Simulation summary

[RPBE] orthorhombic ordered BaZr0.5Ti0.5O3 (No. 25) (remark: doubtful: it includes the strain energy of another functional's geometry): ΔHf = -3.0 eV atom⁻¹
[r2SCAN meta-GGA] perovskite BaZrS3 (Pnma), +3% biaxial strain in the (100) plane, other dimensions held: lowest optical-branch frequency at the BZ center (negative for an imaginary mode) = 37.84 cm^-1
[DFT (PBE)] beta-brass (CuZn), under 7.5 GPa: cell volume per atom = 12 Å3/atom [measured: CuZn (Pm-3m) at ambient pressure: volume = 12.77 Å³/atom (diffraction)]
[PET-OMat-S (machine-learned potential)] pyrite-type ruthenium ditelluride, +3% biaxial (001) strain at constant perpendicular cell length (remark: without LO-TO splitting): highest optical phonon frequency at Γ = 203 cm^-1 [measured: unstrained RuTe2 (Pa-3): highest zone-centre phonon = 247 cm⁻¹ (single crystal, 80 K, far-infrared reflectance peak)]
[rigid-ion Morse (force field)] orthorhombic ordered Ba0.5Sr0.5Zr0.5Ti0.5O3 (No. 47), under 2 GPa: cell volume per atom = 13 Å3/atom
[SCAN] trigonal SnSi2 (No. 156): DOS near EF (about ±0.4 eV) = 0.115 states/eV per atom
[DFT (PBE)] infinite-layer CaCoO2 (No. 123), -1% uniaxial strain parallel to [100]: cell volume per atom = 12 Å3/atom
[PET-OMat-S (machine-learned potential)] trigonal TiCrN2 (No. 164), biaxially strained by +0.5% in the (0001) plane: strain energy per atom = 0.608 meV/atom, mean in-plane normal stress in the tension-positive convention = 2.102 GPa
[optB86b-vdW] tetragonal ordered Ga0.125Al0.875 (No. 123) (remark: doubtful): DOS near EF (about ±0.2 eV) = 0.374 states/eV per atom
[DFT (PBE)] monoclinic Sc2Ga2SiO8 (No. 12): volumetric mass density = 4.136 g/cc, average nearest-neighbor distance = 1.860 Å, a = 12.89 Å, cell parameter along the b axis = 3.074 Å, lattice constant c = 9.655 Å, β (conventional cell) = 126.0 °
[revTPSS] TiNbAl4 (Amm2) (remark: doubtful: it includes the strain energy of another functional's geometry): ΔHf = -0.4 eV atom⁻¹
[MACE-MPA-0 (machine-learned potential)] Li4Ag2ZnSn (R3m): second-order elastic constant C44 = 15.73 GPa, Poisson's ratio νH in the Hill approximation = 0.286, longitudinal wave speed cL in a polycrystal = 3.630 km/s, polycrystalline shear wave velocity = 1.986 km/s, θD from the mean sound velocity = 256.6 K
[PBE+U] monoclinic SrVGeO5 (No. 15): cell volume per atom = 13 Å3/atom
[PBE+D3(BJ)] Ga2SeS, sheet: effective mass of electrons = 0.20 m_0
[revTPSS] zinc-blende Si0.5Ge0.5: computed band-gap energy = 0.5 eV [measured: Si0.5Ge0.5 (alloy, amorphous): optical gap = 1.45 eV (film, hydrogenated a-Si,Ge:H, about 50 at.% Ge, glow discharge, Tauc plot)]
[DFT (PBE)] Zn8S7Se (P3m1), -1.5% biaxial strain in the (0001) plane: cell volume per atom = 20 Å3/atom
[SevenNet-0+D3(BJ) (machine-learned potential)] α-caesium lead iodide (No. 221): compression modulus = 17 GPa [measured: CsPbI3 (Pnma): bulk modulus = 14 GPa (powder, synchrotron XRD in a diamond anvil cell)]
[MACE-MPA-0 (machine-learned potential)] nickeline (nickel monoarsenide), biaxially strained by -2% in the (0001) plane: strain energy per atom = 11.08 meV/atom, mean in-plane normal stress in the tension-positive convention = -5.842 GPa
[DFT (PBE)] tetragonal ordered InP0.5As0.5 (No. 115), +2% biaxial (001) strain at constant perpendicular cell length (remark: doubtful: the gap is so narrow that the bands may be crossed or inverted): computed minimum direct band gap = 0.071 eV
[optB88-vdW] CsCl-type SiRu (remark: doubtful): DOS near EF (about ±0.2 eV) = 0.123 states/eV per atom
[DFT (PBE)] tetragonal Ti2CoCu (No. 123), -2% uniaxial strain parallel to [100]: computed band-gap energy = 0.0 eV
[r2SCAN meta-GGA] trigonal ordered Cd0.25Hg0.25Zn0.5Se (No. 156), biaxially strained by +3% in the (0001) plane: computed band-gap energy = 0.7 eV
[r2SCAN meta-GGA] orthorhombic ordered PdGe0.5Si0.5 (No. 31), biaxially strained by +1.5% in the (001) plane: DOS near EF (about ±0.2 eV) = 0.228 states/eV per atom, strain energy per atom = 4.116 meV/atom, mean in-plane normal stress in the tension-positive convention = 2.926 GPa
[r2SCAN meta-GGA] MnNi2P (Fm-3m): net magnetic moment μ = 1.1 μ_B/atom
[DFT (PBEsol)] orthorhombic ordered GaP0.25As0.75 (No. 25): ΔHf = -0.3 eV atom⁻¹
[PBE+D3(BJ)] hexagonal AlBNAs (No. 187), +1% uniaxial strain parallel to [11-20]: strain energy per atom = 1.562 meV/atom, σ (uniaxial, tension positive) = 3.510 GPa
[rSCAN] As2Te3 (arsenic(III) telluride), two-dimensional crystal: ionization potential (IP) = 4.6 eV
[DFT (PBE)] tetragonal ordered Ge0.75Si0.25 (No. 115), +1% uniaxial strain parallel to [001]: strain energy per atom = 0.637 meV/atom, σ (uniaxial, tension positive) = 0.976 GPa
[PBE+D3(BJ)] trigonal BiSbS2 (No. 156), biaxially strained by +3.6% in the (0001) plane: out-of-plane strain ε⊥ for the (0001) orientation = -4.492 %
[PBE+D3(BJ)] tetragonal K2SrH2Br2 (No. 123), under 4 GPa: cell volume per atom = 26 Å3/atom
[PET-OMAD-S (machine-learned potential)] cubic strontium titanium oxide, +0.8% uniaxial strain parallel to [111]: cell volume per atom = 12 Å3/atom [measured: unstrained SrTiO3 (Pm-3m): volume = 11.91 Å³/atom (diffraction)]
[SevenNet-l3i5 (machine-learned potential)] orthorhombic ordered NbAs0.25P0.75 (No. 25), +1.5% uniaxial strain parallel to [010]: cell volume per atom = 17 Å3/atom